DFT results

PBE run on CdZn2Te2Se (P3m1) finished: density = 5.394 g/cm³, mean distance to the nearest neighbour = 2.619 Å, lattice constant a = 4.364 Å, lattice constant c = 10.78 Å, mean distance from Se to its 4 nearest neighbours = 2.581 Å, mean distance from Te to its 4 nearest neighbours = 2.737 Å
PBE+D3(BJ) run on Ca₂FeO₃Cl (No. 129) finished: lattice constant a = 3.805 Å, lattice constant c = 13.66 Å, density = 3.686 g/cm³, mean distance to the nearest neighbour = 2.180 Å, mean spacing of the layers = 13.66 Å; vs experiment: a = 3.848, c = 13.65 Å (diffraction)
PBEsol run on Cu₃Sn (No. 59) finished: theoretical band gap = 0.00 eV; vs experiment: Cu3Sn (Cmcm): band gap 0 eV (metallic, no gap)
HSE06@PBE run on beta-MgCl₂ finished: theoretical widest gap near the Fermi level = 6.944 eV, theoretical gap between filled and empty levels = 6.944 eV; vs experiment: MgCl2 (R-3m): band gap 9.2 eV
PBEsol run on KLaHf₂O₆ (No. 121) finished: hole mass (harmonic mean over directions) = 1.224 m_e
PBE run on rutile-type SiO₂(001) slab, 8.1 Å thick film finished: surface energy = 2.47 J/m²; vs experiment: SiO2 (phase not stated): mean surface energy 0.307 J/m² (silica)
PBEsol run on SnSi₂C₃ (No. 156), B_C defect (next to 1 Si and 3 Sn), 1 out of 12 finished: lattice constant a = 3.239 Å, lattice constant c = 8.099 Å, mean distance from the doped site to its 4 nearest neighbours = 2.068 Å, change in volume per atom = 0.977 %
HSE06 run on NaCl-type SnSe(001) slab, 11.9 Å thick film finished: theoretical smallest direct gap = 0.676 eV; vs experiment: bulk SnSe (orthorhombic (GeS-type, Pnma)): smallest direct gap 1.07 eV (single crystal, 20 K, photoreflectance)
LDA run on ordered Cd₀.₅Zn₀.₅O (No. 156), neutral Zn_Cd defect, vs. pure elements, 36 atoms/cell (remark: doubtful: it includes the strain energy of another functional's geometry) finished: formation energy = -1.04 eV
LDA run on Ba₂SnTiO₆ (No. 225), In_Sn defect, 1 out of 4 (remark: doubtful: it includes the strain energy of another functional's geometry) finished: substitution energy = 2.37 eV
rSCAN run on MnSe (No. 166), Cl_Se defect, 1 out of 14 (remark: doubtful) finished: net spin moment of the cell = 0.002 μB, largest spin moment on one atom = 4.259 μB
MACE-MPA-0 (machine-learned potential) run on GeC (P3m1), neutral C vacancy (site 3 of 5), 30-atom cell, C-rich finished: formation energy = 1.39 eV
PBE run on IrPtAl2 (P4/mmm), neutral Al-on-Pt antisite, 32-atom cell finished: mean outward shift of the defect site's first shell of neighbours = -0.008 Å, largest shift of a host atom = 0.124 Å
PBE run on CsAlBr₄ (No. 62), neutral Brᵢ defect, 24 atoms per supercell finished: net spin moment of the cell = 1 μB, largest spin moment on one atom = 0.390 μB
revPBE run on TiO₂-B(001) slab, 12.5 Å thick film finished: surface energy = 0.32 J/m²; vs experiment: TiO2 (rutile, P42/mnm): mean surface energy 2.2 J/m² (anhydrous surface)
PBEsol run on TiN finished: density of states within about 0.2 eV of the Fermi level = 0.417 states/eV per atom, mean Fermi velocity = 7.153 10⁵ m/s
PBEsol run on B₆N₃As₂P(101̄0) slab (No. 157), 8.9 Å thick film finished: electron affinity = 4.24 eV
PBE run on ordered InP₀.₅Sb₀.₅ (No. 156) finished: bulk modulus = 45 GPa
LDA run on TiMo₂TaS₈ (No. 25), neutral Va_Mo defect (site 2 of 2), 24 atoms per supercell finished: density of states within about 0.4 eV of the Fermi level = 0.549 states/eV per atom
r2SCAN run on SnCSi₆ (No. 111), neutral Va_C defect, vs. pure elements, 32 atoms/cell (remark: doubtful: it includes the strain energy of another functional's geometry) finished: formation energy = 0.87 eV
r2SCAN run on WSSe, N substituting for S in a sheet, 1 in 12 (remark: doubtful: it includes the strain energy of another functional's geometry) finished: substitution energy = 1.72 eV
r2SCAN run on GeSn2N4 (P21/m), (010) surface, 8.3 Å film finished: theoretical smallest direct gap = 0.388 eV
rVV10 run on RuNiSi₂ (No. 31) (remark: doubtful: it includes the strain energy of another functional's geometry) finished: formation energy = -0.46 eV per atom
PBEsol run on BiSbSe₃, 2D form, biaxially strained in-plane by +1.5% finished: electron affinity = 5.30 eV
PBE run on IrNiSi₂, film, in (010) orientation,, roughly 12 angstroms thick, using the ordered phase's crystallographic axes, outermost iridium atoms replaced by palladium finished: mean distance to the nearest neighbour = 2.348 Å, height between the outermost atoms = 10.78 Å, distance from a replaced site to the nearest atom of the rest of the film = 2.394 Å
r2SCAN run on Ag₂PbSnSe₄ (No. 5) finished: theoretical band gap = 0.71 eV
PET-OMAD-S (machine-learned potential) run on vacancy-ordered double perovskite Cs₂PtBr₆(110) slab, 11.7 Å thick film finished: surface energy = 0.09 J/m²
PBEsol run on InAl3As4 (Cm), (010) surface, 8.2 Å film finished: surface energy = 0.71 J/m²
PBE+D3 run on ZnN2H4Se (P21) finished: theoretical widest gap near the Fermi level = 2.544 eV, theoretical gap between filled and empty levels = 2.544 eV
r2SCAN+D3(BJ) run on Al₃InP₂Sb₂ (No. 1), neutral Va_P defect (next to 2 Al and 2 In), 32 atoms per supercell (remark: doubtful) finished: net spin moment of the cell = 0.333 μB, largest spin moment on one atom = 0.026 μB
PBEsol run on TaNbW₂C₄ (No. 156), neutral Nb_Ta defect, vs. pure elements, 32 atoms/cell finished: formation energy = 0.02 eV
PBE+D3(BJ) run on 1T-SnSe2 (P-3m1), As substituting for Se, 1 in 18 finished: lattice constant a = 3.885 Å, lattice constant c = 5.711 Å, mean distance from the doped site to its 3 nearest neighbours = 2.753 Å, change in volume per atom = -2.524 %